{"compound": "AlTa7", "space_group": "Cmmm, No. 65", "method": "BLYP", "remark": "doubtful: the average over energy may be far from the value at the Fermi level itself, and can even change the other way", "density of electronic states g(E) within roughly 0.2 eV on either side of the Fermi level [states/eV per atom]": 1.048}
{"compound": "La6As2SbBi3", "space_group": "C2/m, No. 12", "system": "at 6 GPa", "method": "r2SCAN", "density of electronic states g(E) within roughly 0.4 eV on either side of the Fermi level [states/eV per atom]": 0.159}
{"compound": "B3Al2As4Sb", "space_group": "R3m, No. 160", "method": "PET-OMat-S (machine-learned potential)", "remark": "without LO-TO splitting", "highest-frequency Γ mode without LO–TO splitting [cm^-1]": 658}
{"compound": "SnHf2S6", "space_group": "P-3m1, No. 164", "method": "r²SCAN+rVV10", "formation energy per atom [eV atom⁻¹]": -1.45}
{"compound": "rhombohedral TiBaO3", "space_group": "R3m, No. 160", "system": "+1% uniaxial strain along [11-20]", "method": "r2SCAN", "lattice parameter c [Å]": 6.975, "ρ_calc [g/cc]": 5.937, "⟨d_NN⟩ [Å]": 2.067, "shortest Ti nearest-neighbour distance [Å]": 1.871, "mean lateral strain ε_lat [%]": -0.285, "measured": "unstrained TiBaO3 (P4mm): density = 6.04 g/cm³; unstrained TiBaO3 (R3m): a = 5.654, c = 6.954 Å (diffraction)"}
{"compound": "Pb4Se3S", "space_group": "Cm, No. 8", "method": "PBEsol", "ρ_calc [g/cc]": 6.396, "⟨d_NN⟩ [Å]": 2.741, "b-axis length [Å]": 4.028, "lattice parameter c [Å]": 11.58, "mean distance between the Pb site and its first-shell neighbors [Å]": 2.874}
{"compound": "rock-salt HfC", "method": "r2SCAN", "resistivity ρ at 300 K [uOhm cm]": 13.3, "measured": "resistivity = 45 μΩ cm (rock salt)"}
{"compound": "Mg2PtZn3", "space_group": "R-3m", "method": "AM05", "mean atomic volume [Å³/atom]": 15.8}
{"compound": "NbGe2", "space_group": "I4/mmm, No. 139", "system": "on the lattice of WGe2", "method": "PBEsol", "lowest optical phonon frequency at Γ (imaginary shown as negative) [cm^-1]": 187.9}
{"compound": "wurtzite ZnSe", "space_group": "P63mc", "system": "at 2 GPa", "method": "PET-OMAD-S (machine-learned potential)", "remark": "without LO-TO splitting", "highest-frequency Γ mode without LO–TO splitting [cm^-1]": 224, "measured": "ZnSe (zinc blende, F-43m) at ambient pressure: highest zone-centre phonon = 205 cm⁻¹ (powder, 300 K, Raman scattering)"}
{"compound": "La2Si2Te", "space_group": "R-3m", "method": "PBEsol", "mean atomic volume [Å³/atom]": 25.5}
{"compound": "Ta2NbIn", "space_group": "P4/mmm", "system": "on the lattice of Zr2NbIn", "method": "LDA", "remark": "doubtful", "avg. Fermi velocity v_F [10⁵ m/s]": 3.324}
{"compound": "MgAg2TiS4", "space_group": "I-42m", "method": "vdW-DF2", "formation energy per atom [eV atom⁻¹]": -1.13}
{"compound": "La2Ba2O2SeS2", "space_group": "C2/m, No. 12", "method": "HSE06", "calculated bandgap [eV]": 3.13}
{"compound": "CaKCO3F", "space_group": "P-6m2, No. 187", "method": "r2SCAN", "formation energy per atom [eV atom⁻¹]": -2.64}
{"compound": "ZnCd3Se3Te", "space_group": "P3m1, No. 156", "method": "r2SCAN", "lowest optical phonon frequency at Γ (imaginary shown as negative) [cm^-1]": 27.72, "mean κ_lat (T = 300 K) [W/m-K]": 6.336, "phonon thermal conductivity perpendicular to the c-axis at 300 K [W/m-K]": 6.621, "direction-averaged lattice contribution to the thermal conductivity at 300 K with every element isotopically pure [W/m-K]": 6.463}
{"compound": "Y4Te3Se5", "space_group": "Fmm2, No. 42", "method": "HSE06", "formation energy per atom [eV atom⁻¹]": -1.58}
{"compound": "Ta5NbS6", "space_group": "P-31m", "method": "r2SCAN", "density of electronic states g(E) within roughly 0.4 eV on either side of the Fermi level [states/eV per atom]": 0.554, "maximum phonon frequency at Γ (simulation cell) [cm^-1]": 375.1, "energy relative to the composition-weighted average of NbS and TaS in their P63/mmc forms [meV atom⁻¹]": -1.915}
{"compound": "Ga7As6N", "space_group": "I-4m2, No. 119", "method": "PBEsol", "elastic stiffness c44 [GPa]": 55.60, "Hill-averaged Poisson ratio": 0.254, "empirically estimated Vickers hardness [GPa]": 6.853, "longitudinal sound velocity v_l (polycrystalline) [km s⁻¹]": 5.024, "shear sound speed (polycrystalline) [km s⁻¹]": 2.884, "Debye temperature from elastic wave velocities [K]": 347.4}
{"compound": "V2Zr2C3Si", "space_group": "Imm2, No. 44", "method": "r²SCAN+SOC", "remark": "doubtful: it includes the strain energy of another functional's geometry", "formation energy per atom [eV atom⁻¹]": -0.30}
{"compound": "Pb4MgSe4S", "space_group": "Immm, No. 71", "method": "PBEsol", "electron band mass [m_0]": 0.17}
{"compound": "Bi2CdK2Rb2", "space_group": "R-3m, No. 166", "method": "TASK", "electron band mass [m_0]": 0.31}
{"compound": "HgMnSe2", "space_group": "R-3m, No. 166", "method": "LDA+SOC", "calculated bandgap [eV]": 0.00}
{"compound": "SnSiGe2", "space_group": "Pmm2", "method": "HSEsol", "mean atomic volume [Å³/atom]": 24.3}